[DFT (r2SCAN)] ScIr2Ga7 (space group #69): a-axis lattice constant = 5.868 Å, unit cell dimension b = 5.876 Å, lattice parameter c = 19.77 Å
[DFT-PBEsol] CsAcSSe (space group #160), (11-20) surface plane, 4.5 Å slab: CBM depth below vacuum = 2.1 eV
[SG4] Pb2CdSe2Te (space group #71), neutral Te on the Se site, 30-atom supercell: computed electronic gap between occupied and empty levels = 0.000 eV
[DFT (r2SCAN)] platinum(III) bromide (space group #15): volume = 28 Å3/atom [experiment: PtBr3 (R-3): volume = 27.06 Å³/atom (diffraction)]
[hybrid DFT (HSE06)] Zr3CoPtNiAl3 (space group #143), neutral Al monovacancy, 27-atom host supercell, chemical potentials taken from the elemental phases (remark: doubtful: it includes the strain energy of another functional's geometry): E_f = 3.3 eV
[DFT-PBEsol] W5Mo5Ge6 (space group #1), neutral Ge monovacancy (next to 5 Mo and 5 W), 32-atom supercell: density of states N(E) averaged over approximately EF ± 0.4 eV = 0.597 states/eV per atom
[revPBE0] RbKAg2Te2 (space group #164), Co atom occupying an Ag lattice site, 1-in-8 replacement: computed largest Eg near the Fermi energy = 1.903 eV, computed electronic gap between occupied and empty levels = 1.903 eV, M_tot per cell = 2 μB, maximum local spin moment = 1.942 μB
[DFT (r2SCAN)] M-type gadolinium orthotantalate, Bi atom occupying a Ta lattice site, 1-in-4 replacement: substitution energy E_sub = 8.3 eV
[DFT (r2SCAN)] SrAu2ZnGa (space group #119), (100) surface plane, 6.4 Å slab: mean nearest-neighbour distance = 2.720 Å, separation of the film's two opposite outermost atomic planes = 4.354 Å, minimum interatomic distance = 2.552 Å
[WC] Lu2MoO6 (space group I-42m), (101) surface, 15.4 Å film: computed lowest direct bandgap = 3.225 eV
[hybrid DFT (HSE06)] La2ScAg (space group P4mm), (110) surface, 5.0 Å film (remark: doubtful: it includes the strain energy of another functional's geometry): specific surface energy = 0.7 J/m2
[vdW-DF3-opt2] Y2TaNbSi2 (space group P-4m2), neutral Y vacancy, 24-atom cell: density of states N(E) averaged over approximately EF ± 0.4 eV = 0.703 states/eV per atom
[r2SCAN+D3(BJ)-ATM] Zr4CN3 (space group #164): density of states N(E) averaged over approximately EF ± 0.2 eV = 0.261 states/eV per atom
[DFT (r2SCAN)] beryllium telluride (space group #216): a-axis lattice constant = 5.657 Å [experiment: a = 5.622 Å]
[DFT (r2SCAN)] discandium carbide (space group #164), O atom occupying a C lattice site, 1-in-9 replacement: density of states N(E) averaged over approximately EF ± 0.4 eV = 0.780 states/eV per atom
[DFT-PBEsol] CaPdP (space group #26): volume = 19 Å3/atom
[DFT-PBEsol] CdInPSe (space group R3m), (11-20) surface, 8.4 Å film: computed lowest direct bandgap = 1.327 eV
[DFT (r2SCAN)] ScSbSe2Te, two-dimensional crystal (remark: doubtful): CBM depth below vacuum = 3.8 eV
[SG4] BaPd3Ga4 (space group #123), Au atom occupying a Pd lattice site (8-fold site), Au doping level: 16.7%: density of states N(E) averaged over approximately EF ± 0.4 eV = 0.440 states/eV per atom
[PET-OMAD-S (machine-learned potential)] Cs2Cu2Cd2SeS3 (space group #8): highest phonon frequency at q = 0 for the cell used in the calculation = 390.4 cm^-1
[DFT-PBEsol] In2GaSb3 (space group #8), neutral Ga monovacancy, 30-atom supercell (remark: doubtful): M_tot per cell = 0.158 μB, maximum local spin moment = 0.018 μB
[DFT-PBEsol] Pb2SeTe (space group I41/amd), (100) surface, 12.6 Å film: CBM depth below vacuum = 3.7 eV
[hybrid DFT (HSE06)] PdTeSe (space group #11), (010) surface plane, 11.7 Å slab (remark: doubtful: it includes the strain energy of another functional's geometry): specific surface energy = 0.6 J/m2
[RS-DDH] delafossite silver indium oxide, Cr atom occupying an Ag lattice site, Cr doping level: 7.69%: M_tot per cell = 5 μB
[hybrid DFT (HSE06)] Mg3HfTi2N6 (space group C2/m), neutral N interstitial, 48-atom cell, from the pure elements (remark: doubtful: it includes the strain energy of another functional's geometry): E_f = 3.8 eV
[r2SCAN+rVV10] WSSe (space group #51), neutral Se self-interstitial, 24-atom host supercell, chemical potentials taken from the elemental phases (remark: doubtful: it includes the strain energy of another functional's geometry): E_f = 3.1 eV
[DFT (r2SCAN)] RbAg3CdC6N6 (space group P312), neutral C vacancy, 34-atom cell, from the pure elements: E_f = 3.3 eV
[PET-MAD-S 1.6 (machine-learned potential)] InGa4Sb5 (space group #82), Si atom occupying a Ga lattice site, 1-in-12 replacement: substitution energy E_sub = 1.0 eV
[rVV10] Hf2Sn2S5Se3 (space group #156), Al atom occupying a Sn lattice site (next to 3 S and 3 Se), 1-in-6 replacement (remark: doubtful): M_tot per cell = 0.112 μB, maximum local spin moment = 0.028 μB
[PET-OMat-S (machine-learned potential)] SrPd2Ga3 (space group #191), neutral Sr monovacancy, 36-atom host supercell, chemical potentials taken from the elemental phases: E_f = 2.8 eV
[DFT (r2SCAN)] Y2Pd2Al (space group #127), (100) surface plane, 11.1 Å slab: mean nearest-neighbour distance = 2.746 Å, separation of the film's two opposite outermost atomic planes = 10.07 Å, minimum interatomic distance = 2.640 Å
[HISS] Rb2LiInF6 (space group #225), Tl atom occupying a Rb lattice site, 1-in-8 replacement: computed largest Eg near the Fermi energy = 7.164 eV, computed electronic gap between occupied and empty levels = 7.164 eV